| Crystal | Space group | Functional | Result | experiment |
|---|---|---|---|---|
| Cs2RuF8 | C2/m | r²SCAN | electron density of states mass 25 m_e; effective density of conduction states at 300 K 3.1e+21 per cm³; distance to the next conduction band of its spin 0.00 eV; distance to the conduction bottom of the other spin 2.11 eV; hole density of states mass 22 m_e; effective density of valence states at 300 K 2.6e+21 per cm³ | - |
| Rb6SnCl8 | R-3 | r2SCAN+rVV10 | electron density of states mass 6.4 m_e; effective density of conduction states at 300 K 4e+20 per cm³; distance to the next conduction band 0.06 eV; hole mass 23 m_e; hole density of states mass 9.5 m_e; effective density of valence states at 300 K 7.4e+20 per cm³ | - |
| K2PrIO6 | Fm-3m | r²SCAN | electron density of states mass 0.96 m_e; effective density of conduction states at 300 K 2.4e+19 per cm³; distance to the next conduction band 2.77 eV; hole mass 2.9 m_e; hole density of states mass 11 m_e; effective density of valence states at 300 K 9e+20 per cm³ | - |
| KPdUSe3 | Cmcm | r2SCAN+rVV10 | electron density of states mass 6.1 m_e; effective density of conduction states at 300 K 3.8e+20 per cm³; distance to the next conduction band of its spin 0.00 eV; hole mass 2.8 m_e; hole density of states mass 6.7 m_e; effective density of valence states at 300 K 4.4e+20 per cm³ | - |
| Ca6GeO8 | Fm-3m | r²SCAN | electron density of states mass 0.43 m_e; effective density of conduction states at 300 K 7e+18 per cm³; distance to the next conduction band 1.65 eV; hole mass 2.0 m_e; hole density of states mass 7.8 m_e; effective density of valence states at 300 K 5.5e+20 per cm³ | - |
| NiFeGaO4 | Imma | r2SCAN+U | electron density of states mass 7.7 m_e; effective density of conduction states at 300 K 5.3e+20 per cm³; distance to the next conduction band of its spin 0.00 eV; distance to the conduction bottom of the other spin 0.82 eV; hole mass 1.7 m_e; hole density of states mass 1.2 m_e | - |
| C10H11BrN3O3Re | P-1 | r2SCAN+rVV10 | electron density of states mass 5.6 m_e; effective density of conduction states at 300 K 3.3e+20 per cm³; distance to the next conduction band 0.04 eV; hole mass 15 m_e; hole density of states mass 8.9 m_e; effective density of valence states at 300 K 6.7e+20 per cm³ | - |
| Cd4TeSe3 | Pmm2 | r2SCAN+rVV10 | electron density of states mass 0.093 m_e; effective density of conduction states at 300 K 7.1e+17 per cm³; distance to the next conduction band 2.05 eV; hole mass 0.50 m_e; hole density of states mass 1.3 m_e; effective density of valence states at 300 K 3.9e+19 per cm³ | - |
| Pd2OCl2 | I41/amd | r²SCAN | electron density of states mass 4.7 m_e; effective density of conduction states at 300 K 2.5e+20 per cm³; distance to the next conduction band 0.54 eV; hole mass 1.8 m_e; hole density of states mass 2.9 m_e; effective density of valence states at 300 K 1.2e+20 per cm³ | - |
| NaBaNbSe4 | P2_1/m | r2SCAN+rVV10 | electron density of states mass 1.3 m_e; effective density of conduction states at 300 K 3.6e+19 per cm³; distance to the next conduction band 0.33 eV; hole mass 1.3 m_e; hole density of states mass 2.7 m_e; effective density of valence states at 300 K 1.1e+20 per cm³ | - |
| AgCrSe2 | P63/mmc | r²SCAN | electron density of states mass 2.5 m_e; effective density of conduction states at 300 K 1e+20 per cm³; distance to the next conduction band of its spin 0.70 eV; hole mass 0.95 m_e; hole density of states mass 1.3 m_e; effective density of valence states at 300 K 3.9e+19 per cm³ | - |
| Bi2(SO4)3 | C2/c | r²SCAN | electron density of states mass 2.3 m_e; effective density of conduction states at 300 K 8.7e+19 per cm³; distance to the next conduction band 0.16 eV; hole mass 2.2 m_e; hole density of states mass 2.2 m_e; effective density of valence states at 300 K 8.2e+19 per cm³ | - |
| C20H23N3O7 | P1 | r2SCAN+rVV10 | electron density of states mass 5.7 m_e; effective density of conduction states at 300 K 3.4e+20 per cm³; distance to the next conduction band 0.63 eV; hole mass 16 m_e; hole density of states mass 8.9 m_e; effective density of valence states at 300 K 6.6e+20 per cm³ | - |
| Ba2AlRuO6 | Fm-3m | r²SCAN | electron density of states mass 1.6 m_e; effective density of conduction states at 300 K 5e+19 per cm³; distance to the next conduction band of its spin 0.49 eV; hole mass 2.6 m_e; hole density of states mass 3.1 m_e; effective density of valence states at 300 K 1.4e+20 per cm³ | - |
| YP3O9 | C222_1 | r²SCAN | electron density of states mass 0.54 m_e; effective density of conduction states at 300 K 1e+19 per cm³; distance to the next conduction band 0.42 eV; hole mass 3.4 m_e; hole density of states mass 8.1 m_e; effective density of valence states at 300 K 5.8e+20 per cm³ | - |
| Bi2GeO5 | C2/c | r²SCAN | electron density of states mass 1.2 m_e; effective density of conduction states at 300 K 3.4e+19 per cm³; distance to the next conduction band 0.30 eV; hole mass 6.7 m_e; hole density of states mass 13 m_e; effective density of valence states at 300 K 1.1e+21 per cm³ | - |
| C21H15ClO2S | P-1 | r2SCAN+rVV10 | electron density of states mass 7.1 m_e; effective density of conduction states at 300 K 4.8e+20 per cm³; distance to the next conduction band 0.13 eV; hole mass 3.2 m_e; hole density of states mass 3.1 m_e; effective density of valence states at 300 K 1.4e+20 per cm³ | - |
| cubic CsPbBr3 | Pm-3m | r2SCAN+rVV10 | electron density of states mass 0.81 m_e; effective density of conduction states at 300 K 1.8e+19 per cm³; distance to the next conduction band 0.00 eV; hole mass 0.17 m_e; hole density of states mass 0.17 m_e; effective density of valence states at 300 K 1.7e+18 per cm³ | CsPbBr3 (Pnma): hole mass = 0.26 m_e (angle-resolved photoelectron spectroscopy) |
| KAgScCl5 | C2/c | r2SCAN+rVV10 | electron density of states mass 2.0 m_e; effective density of conduction states at 300 K 6.9e+19 per cm³; distance to the next conduction band 0.17 eV; hole mass 4.8 m_e; hole density of states mass 3.7 m_e; effective density of valence states at 300 K 1.8e+20 per cm³ | - |
| Pb5(PO4)3Cl | P63/m | r²SCAN | electron density of states mass 1.1 m_e; effective density of conduction states at 300 K 2.8e+19 per cm³; distance to the next conduction band 0.00 eV; hole mass 1.5 m_e; hole density of states mass 2.2 m_e; effective density of valence states at 300 K 8.3e+19 per cm³ | - |
| EuDy2S4 | Pnma | r²SCAN | electron density of states mass 0.76 m_e; effective density of conduction states at 300 K 1.7e+19 per cm³; distance to the next conduction band of its spin 0.25 eV; hole density of states mass 42 m_e; effective density of valence states at 300 K 6.8e+21 per cm³; distance to the next valence band of its spin 0.00 eV | - |
| dehydrated K-natrolite (K2Al2Si3O10) | - | r²SCAN | electron density of states mass 0.50 m_e; effective density of conduction states at 300 K 8.8e+18 per cm³; distance to the next conduction band 1.70 eV; hole mass 4.2 m_e; hole density of states mass 4.1 m_e; effective density of valence states at 300 K 2.1e+20 per cm³ | - |
| Ce2O2Te | I4/mmm | r²SCAN | electron density of states mass 0.78 m_e; effective density of conduction states at 300 K 1.7e+19 per cm³; distance to the next conduction band of its spin 0.22 eV; distance to the conduction bottom of the other spin 0.56 eV; hole mass 3.7 m_e; hole density of states mass 2.9 m_e | - |
| CsRb2MgF5 | Immm | r²SCAN | electron density of states mass 0.57 m_e; effective density of conduction states at 300 K 1.1e+19 per cm³; distance to the next conduction band 1.80 eV; hole mass 10 m_e; hole density of states mass 20 m_e; effective density of valence states at 300 K 2.3e+21 per cm³ | - |